First-principles data

1. LiC [Cmcm]: r2SCAN meta-GGA volume 8.3 Å³/atom; vs experiment: LiC (Immm): volume 11.99 Å³/atom (diffraction)
2. NbO-type WN: r2SCAN, from the Fermi surface mean plasma frequency 5.46 eV
3. La2RuN3 (lanthanum ruthenium nitride) [Immm], (001) face: r2SCAN+rVV10 work function 2.55 eV
4. ZnNi9Si2AsO16 [R-3m]: r2SCAN+U (remark: the magnetic order is undecided) largest atomic moment 1.62 μB, magnetisation 0.00 T, size of the spin polarisation at Fermi level 0.00 %, lead of parallel spins over the best other order -20 meV per magnetic atom
5. HgGa2Si6Se2 [P-3m1]: HSE06 with spin-orbit coupling where it matters, over all directions mean electron mass 0.35 m_e
6. Nd2BiO2 (neodymium bismuth oxide) [P-3m1]: r2SCAN+rVV10 difference between the highest and the lowest plasma frequency 4.02 eV
7. Mg8TiSn7N16 (magnesium titanium tin nitride) [R-3m]: r2SCAN with the gap of HSE06, with independent particles film's extinction coefficient k at 193 nm 1.02, film's refractive index n at 193 nm 3.05
8. CuHg2CdGaTe5 [C222_1]: r2SCAN+rVV10 volume 31.4 Å³/atom